At the HSE06 level, ordered MgSn<sub>0.5</sub>Si<sub>0.5</sub>As<sub>2</sub> [I-4, #82] (-1% biaxial strain in the (110) plane) shows a calculated electronic band gap of 1.90 eV.
According to optB88-vdW, ordered Cd<sub>0.5</sub>Hg<sub>0.5</sub>BrI [P-4m2, #115] has a CBM effective mass of 0.25 m_0.
At the PBEsol level, TlAsI<sub>4</sub> [Cmmm, #65] (on the lattice of TlSbI4) shows an average nearest-neighbour interatomic distance of 2.975 Å and an As-site bond length averaged over the 6 nearest neighbours of 2.903 Å.
At the MACE-MPA-0 (machine-learned potential) level, Ta<sub>3</sub>W<sub>3</sub>C<sub>4</sub> [P3m1, #156] shows a shear modulus (VRH average) of 110.1 GPa, a Hill-averaged Young's modulus of 296.6 GPa, a c<sub>11</sub> of 499.3 GPa, a c<sub>12</sub> of 217.1 GPa, a c<sub>13</sub> of 239.9 GPa and a c<sub>33</sub> of 504.4 GPa.
According to PBEsol, ordered LiTa<sub>0.5</sub>Nb<sub>0.5</sub>O<sub>3</sub> [R-3, #148] (-2.4% biaxial strain in the (0001) plane) has an out-of-plane strain normal to (0001) of 1.780 %.
At the PET-MAD-S 1.6+D3(BJ) (machine-learned potential) level, ordered In<sub>0.25</sub>Ga<sub>0.75</sub>Se<sub>0.75</sub>S<sub>0.25</sub> [P3m1, #156] (remark: without LO-TO splitting) shows a highest-frequency Γ mode without LO–TO splitting of 324 1/cm.
According to PBE+D3, PbGeC<sub>2</sub> [P-4m2, #115] (-1% uniaxial strain along [110]) has an atomic volume of 15.0 Å3/atom.
At the PBE level, 19H-SiC [P3m1] (+2% biaxial strain in the (10-10) plane, other dimensions held) shows an average nearest-neighbour interatomic distance of 1.911 Å, a minimum first-shell coordination distance d<sub>min</sub> of Si of 1.910 Å and a maximum distance from Si to its first-shell neighbors of 1.942 Å.
As measured, Ni3TeO6 (R3) has an optical gap of 2.6 eV (roughly, the onset of strong interband transitions, at 4.2 and 300 K, from optical transmittance, on a single crystal). According to r2SCAN, nickel orthotellurate (Ni<sub>3</sub>TeO<sub>6</sub>) [R3, #146] (remark: not the ground state) has a calculated electronic band gap of 1.45 eV.
At the PBEsol level, In<sub>2</sub>GeSiO<sub>7</sub> [Cm, #8] (remark: doubtful) shows a reciprocal of the direction-averaged inverse hole effective mass of 2.352 m_0.
At the PBE level, anatase hafnium oxide (remark: doubtful: it includes the strain energy of another functional's geometry) shows an energy per atom referenced to the P21/c structure of -3.74 meV/atom.
At the GFN1-xTB (tight binding) level, Al<sub>3</sub>P<sub>2</sub>As [P3m1, #156] (-3.6% uniaxial strain along [0001]) shows an atomic volume of 21.0 Å3/atom.